DFT results

Compound & Space group & System & Theory & Remark & Result & measured \\
\hline
orthorhombic ZnSiN2 & Pna21 & Te substituting for Zn, 1 in 8 & HSE06 & - & cell length a 5.294 angstrom; lattice parameter b 6.370 angstrom; unit-cell edge length c 5.086 angstrom; volumetric strain based on volume per atom 4.135 % & - \\
In3 Ni2 & P3̄m1, no. 164 & - & r²SCAN & doubtful: the k-mesh, or the interpolation on it, may be too coarse & cell length a 4.388 angstrom; unit-cell edge length c 5.280 angstrom & a = 4.39 Å (experimental value quoted from a crystallographic compilation) \\
Ba2CuP2O8 & - & (001) film, about 13 Å thick & HSE06 & not the ground state & magnetic moment 0.08 μB per atom & - \\
PtCuAl6 & Pmmm & neutral Cu vacancy, 32-atom cell, from the pure elements & MS2 & doubtful: it includes the strain energy of another functional's geometry & formation enthalpy 0.79 eV & - \\